When Cu2MoBr6 [R-3] (+1.2% biaxial strain in the (0001) plane) is calculated with r²SCAN+D3(BJ), the net magnetic moment μ is 0.2 μB/atom.

We ran LDA on MoBr3 [R-3c] (remark: not the ground state; doubtful: a missing or small moment may come from starting with too little spin, or none) and found that its net magnetic moment μ is 0.0 μB/atom.

When 1T-VS2 [P-3m1] (+1.12% shear strain between [11-20] and [0001]) is calculated with HSE06+D3(BJ), the net magnetic moment μ is 0.3 μB/atom.

We ran HSEsol on Pt₈NiPd [P4/m] ((001) in-plane biaxial strain of +0.8%) and found that its net magnetic moment μ is 0.5 μB/atom.

When CrSn₄ [Im3̄m] (lattice fixed to that of CrAl₄) is calculated with PBEsol+SOC, the net magnetic moment μ is 0.3 μB/atom.

When cesium sodium iron chloride double perovskite is calculated with r²SCAN, the net magnetic moment μ is 0.5 μB/atom.

We ran r²SCAN on CrAu5 [Cmmm] (on the lattice of WAu5) and found that its net magnetic moment μ is 0.7 μB/atom.

When AgCuF₆ [R3̄] ((112̄0) in-plane biaxial strain of +1.2%) is calculated with HSE06, the net magnetic moment μ is 0.0 μB/atom.

When Ti₂CrN [R3̄m] (lattice fixed to that of Zr₂CrN) is calculated with LDA, the net magnetic moment μ is 1.0 μB/atom.

We ran HISS on MnFe₂Al₃ [Cmmm] and found that its net magnetic moment μ is 0.0 μB/atom.

We ran r²SCAN on Ti₃Mg₂ [R3̄m] ((0001) in-plane biaxial strain of -0.8%) and found that its net magnetic moment μ is 0.4 μB/atom.

We ran PBEsol on MnCo₂Al₃ [Cmmm] (remark: not the ground state) and found that its net magnetic moment μ is 0.0 μB/atom.

When ZnNi₂V₂O₈ [Cmce] is calculated with HSE06, the net magnetic moment μ is 0.3 μB/atom.

When NiAu [P4/nmm] (pressurized to 6 GPa) is calculated with PBEsol, the net magnetic moment μ is 0.2 μB/atom.

We ran BEEF-vdW on Fe₃GaZn₂ [P6/mmm] (lattice fixed to that of Fe₃GaSn₂) and found that its net magnetic moment μ is 0.0 μB/atom.

We ran LDA on Mn₂FeAl [F4̄3m] (remark: doubtful) and found that its net magnetic moment μ is 0.3 μB/atom.

When Li3EuBi2S6 [C2/m] is calculated with r²SCAN, the net magnetic moment μ is 0.5 μB/atom.

We ran LDA (VWN) on TaCo₂Ni [P4/mmm] (lattice fixed to that of TaRh₂Ni) and found that its net magnetic moment μ is 0.2 μB/atom.

When AgErS₂ [R3̄m] is calculated with HSE06, the net magnetic moment μ is 0.8 μB/atom.

When Mn2CoIn [P4mm] is calculated with PBEsol (remark: doubtful), the net magnetic moment μ is 0.5 μB/atom. In the lab, Mn2CoIn (F-43m) shows a saturation moment per atom of 0.475 μB (polycrystal, 5 K, SQUID).

We ran MS2 on Rh₂MnAl [P4/mmm] and found that its net magnetic moment μ is 1.0 μB/atom.

We ran r²SCAN+SOC on TiIrPtFe [Pmmm] and found that its net magnetic moment μ is 0.7 μB/atom.

When Gd₂AsO₂ [I4/mmm] is calculated with WC, the net magnetic moment μ is 2.8 μB/atom.

We ran WC on CrAu₄ [I4/m] (remark: not the ground state) and found that its net magnetic moment μ is 0.7 μB/atom.

We ran LC-ωPBE on alpha-MoCl3 [C2/m] and found that its net magnetic moment μ is 0.0 μB/atom.

We ran HSE06 on WVTiC₃ [P6̄] and found that its net magnetic moment μ is 0.4 μB/atom.

When WV2S2Se4 [Cm] (on the lattice of WMo2S2Se4) is calculated with MS0, the net magnetic moment μ is 0.2 μB/atom.

When MgVBr₄ [P2/m] is calculated with r²SCAN+D3(BJ)-ATM, the net magnetic moment μ is 0.5 μB/atom.

When NaLi₂MoF₆ [R3̄] (+3% strain along the [0001] axis, no transverse cell relaxation) is calculated with HSE06, the net magnetic moment μ is 0.3 μB/atom.

We ran r²SCAN+rVV10 on YCo₂SiP [I4mm] and found that its net magnetic moment μ is 0.3 μB/atom.

We ran AM05 on Pt₃Ni₂Au [P4/mmm] (pressurized to 10 GPa) and found that its net magnetic moment μ is 0.3 μB/atom.

We ran WC on BaCe₂Se₃ [P3̄m1] and found that its net magnetic moment μ is 0.3 μB/atom.